Calculated properties

La3GaTe2 in Fddd by r²SCAN+rVV10 → bulk modulus 54 GPa
KNi5InN2 in P4/mmm by r2SCAN → bulk modulus 81 GPa
SrS2 in Pa-3 by r²SCAN+rVV10 → bulk modulus 43 GPa
Zr4BN in P4_122 by r2SCAN → bulk modulus 125 GPa
B2 PdAl in Pm-3m by r2SCAN → bulk modulus 172 GPa
AsS in Pbcn by r²SCAN+rVV10 → bulk modulus 24 GPa [measured: AsS (P21/c): bulk modulus = 8.1 GPa (energy-dispersive X-ray diffraction)]
monoclinic LaPO4 by r2SCAN → bulk modulus 116 GPa [measured: bulk modulus = 99 GPa (monazite)]
Ti2Ge in P4/nmm by r2SCAN → bulk modulus 131 GPa
Pb2HgCrO6 in P-1 by r²SCAN+rVV10 → bulk modulus 34 GPa
Ca2CdO3 in Cmcm by r2SCAN → bulk modulus 100 GPa
In2GeI8 in C2/m by r²SCAN+rVV10 → bulk modulus 10 GPa
InSbSe3 in R-3 by r²SCAN+rVV10 → bulk modulus 58 GPa